At the PBEsol level, CuAl₂(0001) surface (P3̄m1) (film 12.4 angstroms in thickness) (remark: doubtful: it includes the strain energy of another functional's geometry) shows an E_surf of 1.35 J/m^2.

At the Tersoff (force field) level, SiO₂ (silica) (Cc) shows an atomic volume of 15.8 Å³ per atom. Measurements on it find a volume of 14.74 Å³/atom (diffraction).

At the PBE level, the neutral Nb self-interstitial in Nb₅Se₄ (I4/m) (27-atom supercell) shows a density of states within about 0.4 eV of the Fermi energy of 0.558 states/eV per atom.

According to r2SCAN+D3(BJ), neutral S on the Ga site (site 3 of 4) in Ga₄TeSe₂S (P3m1) (32-atom supercell) has a mean outward relaxation of the nearest neighbours around the defect of 0.206 Å and a max. displacement of host atoms of 0.831 Å.

At the PBE level, the (11-20) surface of C2Si (P3m1) (5.9 Å film) shows a theoretical bandgap of 0.39 eV.

According to r2SCAN, a film with its surfaces parallel to the (111) planes of Sn (tin) (ca. 8 Å thick, outermost tin exchanged for germanium) has a density of states within about 0.2 eV of the Fermi energy of 0.338 states/eV per atom.

At the PET-OMat-S+D3(BJ) (machine-learned potential) level, a freestanding sheet of Bi₂Te₂Se (R3̄m) (1-layer-thick film) shows an energy of cleavage of 0.40 J/m^2.

According to MACE-MPA-0 (machine-learned potential), zinc-blende boron nitride(110) surface (film 3.8 angstroms in thickness) has an E_surf of 2.44 J/m^2.

According to rev-vdW-DF2, CdMnCl4 (C2/m) has a net magnetic moment μ of 0.83 μB/atom.

According to MACE-MPA-0 (machine-learned potential), SnZnCdGeO₆ (R3) has an atomic volume of 11.9 Å³ per atom.

At the RPBE level, the (100) facet of HfO₂ (hafnium oxide) (P4₂/nmc) (film 10.7 angstroms in thickness) shows a conduction band minimum below the vacuum level of 1.69 eV. In experiments on HfO2 (phase not stated), the electron affinity is 2.5 eV.

According to r2SCAN, Sb on the S site (site 2 of 3) in Cd₈S₇Se (Cmmm) (1 in every 14 substituted) has an a-axis length of 7.822 Å, a b-axis lattice constant of 22.18 Å, a cell length c of 3.903 Å, an average of the 6 shortest interatomic distances from the doping site of 2.871 Å and an atomic volume change ΔΩ/Ω_0 of 2.291 %.